formula; symmetry; case; measured; method; remark; result
MgAuP; P6₃/mmc, no. 194; -; -; r2SCAN meta-GGA; -; "unit-cell edge length a 4.167 Å; unit cell dimension c 7.252 Å; mass density 7.682 g/cm3; mean nearest-neighbour distance 2.608 Å; minimum first-shell distance around Au 2.406 Å; longest Au bond length in the first coordination shell 2.406 Å"
Hf₂TiV₂Se₁₀; P3̄m1, no. 164; -; -; rVV10; -; "unit-cell edge length a 3.647 Å; unit cell dimension c 30.27 Å; mass density 6.174 g/cm3; mean nearest-neighbour distance 2.618 Å"
Ca₂Ni₃As; R3̄m, no. 166; -; -; r2SCAN meta-GGA; -; "unit-cell edge length a 5.191 Å; unit cell dimension c 12.25 Å; mass density 5.772 g/cm3; mean nearest-neighbour distance 2.679 Å"
AlB2-type YSi₂; -; +1% uniaxial strain parallel to [0001]; "unstrained YSi2 (P6/mmm): a = 3.85, c = 4.14 Å (diffraction); unstrained YSi2 (hexagonal, P6/mmm): density = 4.265 g/cm³ (X-ray)"; r2SCAN meta-GGA; -; "unit-cell edge length a 4.071 Å; unit cell dimension c 4.022 Å; mass density 4.173 g/cm3; mean nearest-neighbour distance 2.598 Å; minimum first-shell distance around Y 3.093 Å; longest Y bond length in the first coordination shell 3.093 Å"
Zr₂Ti₃Ge₄; P2₁/c, no. 14; +2.4% isotropic strain within the (001) plane; -; r2SCAN meta-GGA; -; "unit-cell edge length a 7.116 Å; b-axis lattice constant 7.101 Å; unit cell dimension c 6.730 Å; mass density 6.432 g/cm3; mean nearest-neighbour distance 2.632 Å; minimum first-shell distance around Ge 2.585 Å"
HfMo₃Cr₂N₆; P3m1, no. 156; -; -; r2SCAN meta-GGA; -; "unit-cell edge length a 2.851 Å; unit cell dimension c 16.50 Å; mass density 9.359 g/cm3; mean nearest-neighbour distance 2.119 Å"
laitakarite (Bi4Se3); R-3m; -; a = 4.27, c = 39.9 Å (single crystal); r²SCAN+D3(BJ); -; "unit-cell edge length a 4.268 Å; unit cell dimension c 40.78 Å; mass density 8.306 g/cm3; mean nearest-neighbour distance 2.946 Å; minimum first-shell distance around Bi 2.884 Å; longest Bi bond length in the first coordination shell 3.084 Å"
PuIn₃; P4/mmm, no. 123; +2.4% isotropic strain within the (001) plane; unstrained PuIn3 (partially ordered AuCu3 type, Pm-3m): density = 9.9 g/cm³ (X-ray); DFT (PBEsol); not the ground state; "unit-cell edge length a 4.684 Å; unit cell dimension c 4.485 Å; mass density 9.934 g/cm3; mean nearest-neighbour distance 3.242 Å; minimum first-shell distance around In 3.242 Å; longest In bond length in the first coordination shell 3.312 Å"
CrTe₂; C2/m, no. 12; parallel spin configuration; -; DFT (PBEsol); -; "unit-cell edge length a 6.503 Å; b-axis lattice constant 3.754 Å; unit cell dimension c 5.964 Å; mass density 7.006 g/cm3; mean nearest-neighbour distance 2.656 Å"
Pb4SnS3Se2; I4/mmm; -; -; r2SCAN meta-GGA; -; "unit-cell edge length a 4.269 Å; unit cell dimension c 30.13 Å; mass density 7.268 g/cm3; mean nearest-neighbour distance 2.961 Å; minimum first-shell distance around Pb 2.934 Å; longest Pb bond length in the first coordination shell 3.115 Å"
Ca₄TiN₄; P1̄, no. 2; -; a = 5.976, b = 6.013, c = 8.988 Å (crystal structure determination, on the paper's own axes); r2SCAN meta-GGA; -; "unit-cell edge length a 5.985 Å; b-axis lattice constant 6.023 Å; unit cell dimension c 8.974 Å; mass density 3.090 g/cm3; mean nearest-neighbour distance 2.154 Å; minimum first-shell distance around Ti 1.936 Å"
CaRuFeP2; I-4m2; -; -; DFT (PBEsol); -; "unit-cell edge length a 3.918 Å; unit cell dimension c 9.656 Å; mass density 5.803 g/cm3; mean nearest-neighbour distance 2.420 Å"
BaCaSr2Zn2Bi4; Cm; -1.5% biaxial strain in the (001) plane; -; r2SCAN meta-GGA; -; "unit-cell edge length a 17.50 Å; b-axis lattice constant 4.704 Å; unit cell dimension c 8.196 Å; mass density 6.511 g/cm3; mean nearest-neighbour distance 3.028 Å; minimum first-shell distance around Ca 3.125 Å"
LaY₃As₄; Cmmm, no. 65; -; -; r2SCAN meta-GGA; -; "unit-cell edge length a 8.375 Å; b-axis lattice constant 11.84 Å; unit cell dimension c 4.189 Å; mass density 5.639 g/cm3; mean nearest-neighbour distance 2.935 Å"
Sr₂Au₆In; Fm3̄m, no. 225; under an applied pressure of 1.5 GPa; -; r2SCAN meta-GGA; -; "unit-cell edge length a 9.452 Å; mass density 11.58 g/cm3; mean nearest-neighbour distance 2.844 Å; minimum first-shell distance around Au 2.697 Å; longest Au bond length in the first coordination shell 2.870 Å; relative volume change -1.971 %"
ordered In₀.₆Ga₀.₄Sb; P4/mmm, no. 123; -; -; DFT (PBEsol); -; "unit-cell edge length a 3.636 Å; unit cell dimension c 18.67 Å; mass density 7.351 g/cm3; mean nearest-neighbour distance 3.121 Å"
CsNiBr3; P63/mmc; -; a = 7.49 Å (hexagonal, doubled cell with c = 12.48 A); r2SCAN meta-GGA; -; "unit-cell edge length a 7.574 Å; unit cell dimension c 6.267 Å; mass density 4.601 g/cm3; mean nearest-neighbour distance 2.807 Å"
LiFeCrF₆; C2/c, no. 15; -; -; PBE+U; -; "unit-cell edge length a 5.115 Å; b-axis lattice constant 8.733 Å; unit cell dimension c 9.237 Å; cell angle beta (conventional cell) 90.10 deg"
KAgCl₃; R3̄c, no. 167; -1.6% isotropic strain within the (0001) plane; -; r2SCAN meta-GGA; -; "unit-cell edge length a 7.045 Å; unit cell dimension c 17.63 Å; mass density 3.330 g/cm3; mean nearest-neighbour distance 2.668 Å; minimum first-shell distance around Ag 2.525 Å; longest Ag bond length in the first coordination shell 2.525 Å"
SnSiO3; P2/c; -; -; DFT (PBEsol); -; "unit-cell edge length a 11.39 Å; b-axis lattice constant 6.954 Å; unit cell dimension c 12.97 Å; mass density 4.402 g/cm3; mean nearest-neighbour distance 1.728 Å; cell angle beta (conventional cell) 120.8 deg"
NiMoO4; Cmcm; spins parallel; -; DFT (PBEsol); -; "unit-cell edge length a 5.638 Å; b-axis lattice constant 8.492 Å; unit cell dimension c 6.142 Å; mass density 4.939 g/cm3; mean nearest-neighbour distance 1.807 Å"
Ge2SSe; Pmn21; +1.6% biaxial strain in the (010) plane; -; r²SCAN+rVV10; -; "unit-cell edge length a 3.765 Å; b-axis lattice constant 10.66 Å; unit cell dimension c 4.556 Å; mass density 4.656 g/cm3; mean nearest-neighbour distance 2.486 Å; minimum first-shell distance around S 2.419 Å"
NaScS₂; R3̄m, no. 166; -; a = 3.751 Å (powder diffraction); DFT (PBEsol); -; "unit-cell edge length a 3.723 Å; unit cell dimension c 19.65 Å; mass density 2.790 g/cm3; mean nearest-neighbour distance 2.642 Å; minimum first-shell distance around Na 2.839 Å; longest Na bond length in the first coordination shell 2.839 Å"
CsHTe; P2₁/m, no. 11; -; -; DFT (PBEsol); -; "unit-cell edge length a 5.035 Å; b-axis lattice constant 5.920 Å; unit cell dimension c 7.773 Å; mass density 3.892 g/cm3; mean nearest-neighbour distance 2.248 Å; cell angle beta (conventional cell) 105.6 deg"
FeCo₃Au₃; Cm, no. 8; -; -; DFT (PBEsol); -; "unit-cell edge length a 11.18 Å; b-axis lattice constant 2.742 Å; unit cell dimension c 6.596 Å; mass density 14.40 g/cm3; mean nearest-neighbour distance 2.489 Å; cell angle beta (conventional cell) 110.1 deg"
La₂CuO₄; Cmce, no. 64; +3% isotropic strain within the (001) plane; "La2CuO4 (Cmce): a = 5.356 Å (X-ray powder diffraction, on the paper's own axes); unstrained La2CuO4 (Cmce): density = 7.03 g/cm³ (single crystal, annealed in N2)"; r2SCAN meta-GGA; -; "unit-cell edge length a 5.471 Å; b-axis lattice constant 13.52 Å; unit cell dimension c 5.282 Å; mass density 6.894 g/cm3; mean nearest-neighbour distance 2.170 Å; minimum first-shell distance around La 2.369 Å"
La₂Ni₄GaSi₃; P4̄m2, no. 115; -; -; r2SCAN meta-GGA; -; "unit-cell edge length a 4.114 Å; unit cell dimension c 9.652 Å; mass density 6.774 g/cm3; mean nearest-neighbour distance 2.535 Å"
Mg₅PdIn₂; I4/mmm, no. 139; +0.5% isotropic strain within the (001) plane; -; r2SCAN meta-GGA; -; "unit-cell edge length a 6.238 Å; unit cell dimension c 8.314 Å; mass density 4.698 g/cm3; mean nearest-neighbour distance 3.030 Å; minimum first-shell distance around Mg 3.030 Å; longest Mg bond length in the first coordination shell 3.119 Å"
C8H6F3NO; P-1; -; -; r²SCAN+D3(BJ); -; "unit-cell edge length a 4.948 Å; b-axis lattice constant 6.967 Å; mass density 1.709 g/cm3; mean nearest-neighbour distance 1.177 Å; minimum first-shell distance around F 1.344 Å; longest F bond length in the first coordination shell 1.355 Å"
C₁₀H₁₀Cl₂CdN₆O₂; P1̄, no. 2; -; -; HSE06+D3; -; "unit-cell edge length a 3.755 Å; b-axis lattice constant 6.482 Å; unit cell dimension c 14.21 Å; mass density 2.115 g/cm3; mean nearest-neighbour distance 1.278 Å; minimum first-shell distance around H 1.008 Å"
Ba₂HfBiO₆; P1̄, no. 2; -2.4% isotropic strain within the (010) plane; -; r2SCAN meta-GGA; -; "unit-cell edge length a 5.874 Å; b-axis lattice constant 6.076 Å; unit cell dimension c 5.895 Å; mass density 8.314 g/cm3; mean nearest-neighbour distance 2.206 Å; minimum first-shell distance around O 2.053 Å"
C₂H₁₀N₂OS₃W; P2₁/c, no. 14; -; a = 8.819 Å (single crystal, 293 K, single-crystal diffraction, on the paper's own axes); HSE06+D3; -; "unit-cell edge length a 8.885 Å; b-axis lattice constant 10.59 Å; unit cell dimension c 12.86 Å; mass density 2.704 g/cm3; mean nearest-neighbour distance 1.308 Å; cell angle beta (conventional cell) 133.4 deg"